Na3Sr2TaO6 (Fddd) / HSE / computed electronic band gap: 5.44 eV
strontium fluoroberyllate (No. 141) / r²SCAN / computed electronic band gap: 8.44 eV
Mg7FeSi4O16 (No. 2) / r2SCAN+U / computed electronic band gap: 3.37 eV
bismuth monoselenide (No. 139) / vdW-DF3-opt2 / computed electronic band gap: 0.00 eV
SrLaAlGeO6 (F-43m) / HSE / computed electronic band gap: 5.33 eV
CaPdBi (Pnma) / r²SCAN / computed electronic band gap: 0.00 eV
RbMgBi (P4/nmm) / HSE / computed electronic band gap: 0.95 eV
PtTeO3 (No. 12) / HSE06+D3 / computed electronic band gap: 2.27 eV
Sr16Ti6IrNbO32 (No. 2) / r2SCANh / computed electronic band gap: 2.00 eV
K2Sn2W3O12 (I213) / HSE / computed electronic band gap: 4.43 eV
CsSi27Sb3 (No. 65) / r²SCAN / computed electronic band gap: 0.51 eV
CuMgSiPN4 (No. 82) / an optimally tuned hybrid with spin-orbit coupling / computed electronic band gap: 3.77 eV
LaO(O3) (No. 54) / HSE / computed electronic band gap: 2.71 eV
Hf-Sn compound Hf2Sn (No. 12) / r²SCAN / computed electronic band gap: 0.00 eV
In4SnSe2S6 (No. 160) / HSE / computed electronic band gap: 0.88 eV
Hf2Al3C4 (hafnium aluminum carbide) (No. 194) / r²SCAN / computed electronic band gap: 0.00 eV
InAl3Sb4 (indium aluminum antimonide) (No. 25) / r2SCAN+rVV10 / computed electronic band gap: 0.97 eV
AuSnF9 (gold tin fluoride) (No. 147) / HSE / computed electronic band gap: 3.37 eV
BeCN2 (No. 119) / HSE / computed electronic band gap: 5.01 eV
TaMo2O6 (tantalum molybdenum oxide) (No. 136) / HSE / computed electronic band gap: 0.91 eV
Zr-Ti-Pd-Al compound Zr3Ti3Pd16Al7 (No. 123) / r²SCAN / computed electronic band gap: 0.00 eV
chalcopyrite magnesium silicon phosphide, start: r²SCAN / GW (G0W0 from r2SCAN) / computed electronic band gap: 2.28 eV [experiment: band gap 2.03 eV (chalcopyrite, 298 K, pseudodirect, E perpendicular to c, photoconductivity)]
CdBeSe2 (cadmium beryllium selenide) (No. 122) / HSE / computed electronic band gap: 2.81 eV
KInGe4Se6S4 (No. 20) / HSE / computed electronic band gap: 2.82 eV
Nb2CSe2 (No. 186) / r2SCAN+rVV10 / computed electronic band gap: 0.00 eV
VWCoNiB2 (No. 31) / r²SCAN / computed electronic band gap: 0.00 eV
AgVF6 (silver vanadium fluoride) (No. 12) / HSE / computed electronic band gap: 2.17 eV
LiCuO2 (C2/m) / r2SCAN+U+rVV10 / computed electronic band gap: 0.82 eV
Mg8Al16O31 (R3m) / HSE / computed electronic band gap: 4.33 eV
CsTa3Te2S4 (No. 38) / r²SCAN / computed electronic band gap: 0.00 eV
barium aluminate (No. 19) / HSE / computed electronic band gap: 5.74 eV [experiment: BaAl2O4 (P63): optical gap 6.5 eV (roughly, at 10 K, by ultraviolet excitation spectroscopy, on a powder)]
BaBeSiO2F4 (P21/m) / HSE / computed electronic band gap: 7.41 eV